Benchmark for C6H5NO4S (P21/c)

### Volume
| source | value | notes |
|---|---|---|
| lab | 10.99 Å³/atom | 190 K, diffraction |
| r2SCAN+rVV10 | 10.41 Å³/atom | calculated |